{"formula": "monoclinic Ca2AlF8", "sg": "C2/m", "xc": "PBEsol", "incompressibility [GPa]": 72}
{"formula": "orthorhombic ZnSb2", "sg": "Pna2_1", "xc": "PBEsol", "remark": "without LO-TO splitting", "highest optical phonon frequency at Γ [cm⁻¹]": 214}
{"formula": "cubic Nb6RuAu", "sg": "Pm-3", "xc": "HSE03", "minimum optical phonon frequency ω_min at the Γ point (imaginary modes negative) [cm⁻¹]": 101.8}
{"formula": "orthorhombic Ca2Pd2Cd", "sg": "Immm", "xc": "HSE06", "mean density of states in a window of roughly ±0.2 eV centred on E_F [states/eV per atom]": 0.350}
{"formula": "hexagonal Pt3Ag", "sg": "P-6m2", "xc": "PET-MAD-S 1.6 (machine-learned potential)", "cell volume per atom [A^3/atom]": 16, "experiment": "Pt3Ag (Pm-3m): volume = 14.83 Å³/atom (diffraction)"}
{"formula": "tetragonal Zr2NbAu", "sg": "P4/mmm", "xc": "RPA@r2SCAN", "formation enthalpy [eV/atom]": -0.3}
{"formula": "orthorhombic ordered Si0.5Sn0.25Ge0.25", "sg": "Fmm2", "xc": "MACE-MPA-0 (machine-learned potential)", "cell volume per atom [A^3/atom]": 26}
{"formula": "monoclinic La2C2P4ClF", "sg": "Pm", "xc": "PBEsol", "minimum optical phonon frequency ω_min at the Γ point (imaginary modes negative) [cm⁻¹]": 54.00}
{"formula": "tetragonal Ga2AlNP2", "sg": "I-4m2", "case": "-1.2% biaxial strain in the (001) plane", "xc": "LDA", "calculated band gap E_g [eV]": 0.6}
{"formula": "tetragonal ScRhPt2", "sg": "P4/mmm", "xc": "optB88-vdW", "mean density of states in a window of roughly ±0.2 eV centred on E_F [states/eV per atom]": 0.899, "avg. Fermi velocity v_F [10⁵ m/s]": 4.033}
{"formula": "C15 TaV2", "sg": "Fd-3m", "case": "-3% uniaxial strain along [110], other dimensions held", "xc": "HISS", "remark": "without LO-TO splitting", "highest optical phonon frequency at Γ [cm⁻¹]": 331}
{"formula": "rhombohedral MgTe", "sg": "R-3m", "case": "-2% uniaxial strain along [11-20]", "xc": "rev-vdW-DF2", "energy relative to the unstrained structure [meV per atom]": 1.434, "uniaxial tensile stress (negative in compression) [GPa]": -0.695}
{"formula": "monoclinic Ca2MgPd2", "sg": "C2/m", "xc": "r2SCAN", "mean density of states in a window of roughly ±0.4 eV centred on E_F [states/eV per atom]": 0.403}
{"formula": "tetragonal Cs2Li4Br5Cl", "sg": "I-42m", "xc": "PET-OMAD-S (machine-learned potential)", "incompressibility [GPa]": 19}
{"formula": "Sr2HfO4", "sg": "Pbam", "case": "+3% biaxial strain in the (001) plane, other dimensions held", "xc": "PET-OMat-S (machine-learned potential)", "energy relative to the unstrained structure [meV per atom]": 20.72, "⟨σ_∥⟩ (tension positive) [GPa]": 6.754}
{"formula": "hexagonal LiCo6P4", "sg": "P-6m2", "xc": "r2SCAN", "phonon-limited basal-plane resistivity at room temperature [uOhm cm]": 58.62, "c-axis ρ_e-ph at room temperature [uOhm cm]": 63.94, "electron-phonon mass enhancement parameter λ": 0.357, "electron mean free path at room temperature [nm]": 3.496}